Computed values

Calculations on HfZrCO in R3m with r2SCAN+SOC yield an electronic density of states near the Fermi level (within about 0.4 eV) of 0.275 states/eV per atom. Calculations on Al3Ga3In2N8 in Pm with PET-OMat-S (machine-learned potential) yield a V/N of 12.3 Å³ per atom. Calculations on SrPtGe3 in I4mm with PET-OMat-S (machine-learned potential) yield a heat of formation of -0.63 eV per atom. Calculations on As substituting for Ge in C3GeTi4 in P-43m (1 out of 4) with r2SCAN+rVV10 (remark: doubtful: it includes the strain energy of another functional's geometry) yield a substitution energy E_sub of -2.09 eV. With PBE0@PBE, we obtain for an isolated sheet of orthorhombic GeS (layer count 1) a CBM depth below vacuum of 2.71 eV. Experiment gives GeS (Pnma) an electron affinity of 4.11 eV (photoemission ionisation energy minus band gap). With r2SCAN, we obtain for a neutral vacancy on the Cd sublattice (site 3 of 3) in Cd3Hg2S5 in R3m (30-atom host supercell) (remark: doubtful: the moment doesn't fit the electron count, so bands are partly filled on this k-mesh) a cell spin magnetic moment of 0.721 μ_B and a largest atomic spin magnetic moment of 0.127 μ_B. With PBE, we obtain for the (001) surface of Au in Fm-3m (12.2 Å film) (remark: doubtful: it includes the strain energy of another functional's geometry) a γ_surf of 0.89 J/m2. Experiment gives Au (fcc, Fm-3m) a mean surface energy of 1.4 J/m². Calculations on Nb substituting for Ta in TaTe4Zr in P-3m1 (1 out of 4) with PBE yield an electronic density of states near the Fermi level (within about 0.4 eV) of 0.496 states/eV per atom.